Within PBEsol, Mo6PtAl (space group Pm-3) is found to have an a of 4.940 Å, a D_calc of 10.99 g/cc, an avg. NN distance rNN of 2.510 Å, a shortest Al nearest-neighbour distance of 2.752 Å and a distance from Al to its farthest first-shell neighbor of 2.752 Å.
Within optB88-vdW, LaPt4Si4Y (space group #65) (remark: doubtful: it includes the strain energy of another functional's geometry) is found to have an E_f of -0.97 eV atom⁻¹.
Within r2SCAN, B2 AuZn (P = 4 GPa) is found to have a theoretical bandgap of 0.00 eV. As measured, AuZn (CsCl type, Pm-3m) at ambient pressure has a band gap of 0 eV (a metal, no gap).
Al2O6ScY (space group #121) was studied in PBEsol, where its hole effective mass (harmonic mean over directions) equals 1.059 m₀.
Within LDA, HgZnSSe (space group P3m1) is found to have a volume of 23.1 Å^3/atom.
Within r2SCAN, InBN2 (space group P3m1) is found to have a hole effective mass (harmonic mean over directions) of 0.429 m₀.
Be3Cd3S5Se (space group #156) (+2% uniaxial strain parallel to [0001]) was studied in r2SCAN, where its volume equals 20.3 Å^3/atom.
Within rigid-ion Morse (force field), BaCaO6Ti2 (space group #225) (biaxial ε∥ = +2%, (110) plane) is found to have a lowest Γ-point phonon frequency excluding acoustic modes (imaginary reported as negative) of 50.30 1/cm.
Ni3B (space group Pnma) (at 6 GPa) was studied in optB88-vdW, where its volume equals 9.2 Å^3/atom. When Ni3B (Pnma) at ambient pressure is measured, the volume is 9.48 Å³/atom (293 K, diffraction).
Within HSE06@PBE, a 2D form of sodium hexachloroniobate (NaNbCl6) is found to have an IP of 8.64 eV.
Within rSCAN, B1 hafnium nitride is found to have a volume of 11.4 Å^3/atom. Experimentally, it has a volume of 11.53 Å³/atom (diffraction).
Within optB88-vdW, AlTe8V4 (space group #216) is found to have a largest single-site spin moment (m_max) of 1.550 μ_B.
HfTaN2 (space group P-3m1) was studied in PBE, where its volume equals 11.5 Å^3/atom.
Hf4La2LiNaO12 (space group #1) was studied in r2SCAN, where its E_f equals -3.63 eV atom⁻¹.
Within PET-OMAD-S (machine-learned potential), CoNiAl2 (space group P4/mmm) (remark: without LO-TO splitting) is found to have a maximum zone-center phonon frequency (no LO-TO splitting) of 373 1/cm.
Within PBEsol, HfTiCN (space group R3m) is found to have a volume of 10.7 Å^3/atom.
CoO4SiZn (space group #74) was studied in rigid-ion Morse (force field) (remark: without LO-TO splitting), where its maximum zone-center phonon frequency (no LO-TO splitting) equals 893 1/cm.
Mo7N8Nb (space group #156) (-1% uniaxial strain parallel to [0001]) was studied in PBE, where its theoretical bandgap equals 0.00 eV.
Within PBE+D3(BJ), platinum diantimonide (PtSb2) (space group #164) is found to have a B0 of 81 GPa.
Within PBEsol, a 2D form of phosphorus (P) is found to have a CBM depth below vacuum of 4.26 eV.
Within HSE06@PBE, LuYAl2O6 (space group R32) is found to have a theoretical smallest direct gap of 7.144 eV.
Within PBE, N2RuZr (space group #166) (remark: without LO-TO splitting) is found to have a maximum zone-center phonon frequency (no LO-TO splitting) of 571 1/cm.
Within PBEsol, Ge3N2P2 (space group #11) (remark: without LO-TO splitting) is found to have a maximum zone-center phonon frequency (no LO-TO splitting) of 835 1/cm.
Within PBE, strontium cerate (SrCeO3) (space group #156) (biaxial ε∥ = +2.4%, (0001) plane) is found to have a lowest Γ-point phonon frequency excluding acoustic modes (imaginary reported as negative) of 103.1 1/cm, an ε∞ (isotropic average) of 5.873 and an isotropically averaged refractive index n(λ → ∞) of 2.424.